Compound  Symmetry  Case  Functional  Remark  Highest optical phonon frequency at Γ [1/cm]  experiment
B2 ZnCu  -  biaxially strained by -1% in the (111) plane  r²SCAN  without LO-TO splitting  220  -
In2NP  R3m  -  PET-OMAD-S (machine-learned potential)  without LO-TO splitting  487  -
IrCu  P-6m2  -  r²SCAN  without LO-TO splitting  244  -
gallium aluminum antimonide (GaAlSb2)  P-4m2  -  PET-OMAD-S (machine-learned potential)  without LO-TO splitting  323  -
Cs2GeCl6  Fm-3m  -  PBEsol  without LO-TO splitting  295  -
delafossite GaCuO2  R-3m  biaxially strained by +2.4% in the (0001) plane  PBEsol  without LO-TO splitting  692  unstrained GaCuO2 (rhombohedral delafossite, R-3m): highest zone-centre phonon 729 cm⁻¹ (Raman spectroscopy)
fluorite-type SrCl2  Fm-3m  biaxially strained by +2% in the (001) plane  LDA  without LO-TO splitting  198  -
lithium tin phosphide (LiSnP)  P4/nmm  -  PBEsol  without LO-TO splitting  345  -